## TaVCN (space group P3m1), +1.5% biaxial strain in the (10-10) plane
PBEsol results
lattice constant c: 5.570 Å
mass density: 10.59 g/cm³
mean nearest-neighbour distance: 2.133 Å
min. N–1NN distance: 2.124 Å
maximum first-shell N–neighbour separation r_max: 2.224 Å
strain perpendicular to the (10-10) plane: -0.894 %

## TaSiC2 (space group P-4m2)
PBE results
density of states at the Fermi energy: 0.509 states/eV per atom
mean Fermi speed: 4.071 10⁵ m/s
arithmetic mean of the Voigt and Reuss shear moduli: 61.39 GPa
Young's modulus (Voigt–Reuss–Hill average): 166.5 GPa
C11: 339.5 GPa
C12: 87.82 GPa

## NiPd2Zn (space group P4/mmm)
PBEsol results
bulk modulus B0: 185 GPa

## Mo2 S3 Se1, sheet
PBEsol results
orientationally averaged effective hole mass (harmonic average): 0.607 mₑ

## S1 Se1 Sn1, sheet
r2SCAN results
remark: doubtful
electron affinity (EA): 5.36 eV

## Mo1 N2 Ti1 (space group P-6m2), lattice parameters set to HfMoN2 values
optB88-vdW results
D(E) averaged from about 0.2 eV below to about 0.2 eV above EF: 0.531 states/eV per atom
mean Fermi speed: 3.554 10⁵ m/s

## Ge1 Si9 Sn6 (space group R3m), under uniaxial strain of -1.5% in the [11-20] direction
GFN1-xTB (tight binding) results
E(ε) − E(0): 0.585 meV per atom
uniaxial stress σ (positive in tension): -0.682 GPa

## C1 Si1 (space group P6_3/mmc)
AM05 results
D(E) averaged from about 0.2 eV below to about 0.2 eV above EF: 0.107 states/eV per atom
energy per atom referenced to the Pm structure: -118.3 meV per atom

## Al1 As3 B2 (space group P3m1)
HSE06 results
computed min. direct gap: 0.835 eV

## HfZr4TiN6 (space group Cm), -1.2% biaxial strain in the (100) plane
MACE-MPA-0 (machine-learned potential) results
volume: 11.5 Å^3/atom

## Mo2 S1 Se2 Te1 (space group P3m1), ordered P3m1 structure with 4% unlike-atom pairs
r²SCAN+rVV10 results
computed band-gap energy: 0.28 eV

## Si4 Ta1 Ti1 (space group F222), pressurized to 2.5 GPa
vdW-DF2 results
volume: 15.0 Å^3/atom

## Ag1 In1 (space group P-6m2)
PBE results
remark: without LO-TO splitting
highest Γ-point phonon frequency: 140 cm⁻¹

## c-HfO2
r²SCAN+rVV10 results
C44: 76.41 GPa
Poisson's ratio from the Hill-averaged bulk and shear moduli: 0.306
polycrystalline P-wave velocity: 6.392 km s⁻¹
speed of sound (shear waves, polycrystal): 3.378 km s⁻¹
elastic-constant Debye temperature TD: 512.3 K
experiment: HfO2 (P21/c): Debye temperature = 484 K (polycrystal, from elastic constants, from sonic-resonance elastic moduli); HfO2 (phase not stated): Poisson's ratio = 0.25 (bulk value)

## O1 Sn1 Sr3 (space group Pm-3m), lattice parameters set to Ca3SnO values
PBE results
D(E) averaged from about 0.2 eV below to about 0.2 eV above EF: 0.040 states/eV per atom

## Fe2 Ni2 Pd1 Pt3 (space group Pmm2), -2.4% strain along [001], no Poisson relaxation
LDA results
net spin moment: 1.11 μ_B/atom